C4H7NO5 (P212121): theory against experiment

Volume: calculated: r²SCAN+rVV10 7.98 Å³/atom | experiment: 8.44 Å³/atom (293 K, diffraction)